First-principles data

[r2SCAN] AcClSe (F-43m, no. 216): static permittivity = 12.1
[r2SCAN] AuBa2Cu (Amm2, no. 38): resistivity at 300 K = 37.0 μΩ cm
[PBEsol] AgAs3Cu2Sr3 (R32, no. 155): longitudinal speed of sound in a polycrystal = 4.378 km/s, transverse speed of sound in a polycrystal = 2.535 km/s, elastic Debye temperature = 295.8 K
[PBEsol] RuW3 (Pm-3n, no. 223): density of states within about 0.2 eV of the Fermi level = 1.039 states/eV per atom, shear modulus (Hill average) = 139.8 GPa, Young's modulus (Hill average) = 367.1 GPa, elastic constant C11 = 624.9 GPa, elastic constant C12 = 178.1 GPa, elastic constant C44 = 101.2 GPa
[B3LYP] ILuMoO4 (C2/m, no. 12): calculated band gap = 1.96 eV
[rVV10] K2O8PbSe2 (R-3m, no. 166) (remark: doubtful: it includes the strain energy of another functional's geometry): energy of formation = -1.31 eV per atom
[PBEsol] Nb4Rh4SbSn3 (P-43m, no. 215), lattice parameters set to Nb4Rh4Bi3Sb values (remark: doubtful: two programs disagree under PBEsol): density of states within about 0.4 eV of the Fermi level = 0.929 states/eV per atom
[PBEsol] Ge2O8SiSn (Immm, no. 71): bulk modulus = 222 GPa
[PBEsol] LiMoNaSe4 (I-4, no. 82): energy of formation = -0.54 eV per atom
[GW (G₀W₀@PBE)] wurtzite gallium monophosphide, at a pressure of 0.5 GPa: calculated smallest direct gap = 2.040 eV [experimental value: GaP (P63mc): band gap 2.19 eV (nanostructure, film, 10 K, photoluminescence excitation)]
[PBEsol] CaCu2Ti (P4/mmm, no. 123): volume = 17.1 Å³ per atom
[r2SCAN] AlCuSTe (Cc, no. 9), ε_biax = +1% in the (001) plane: volume = 22.6 Å³ per atom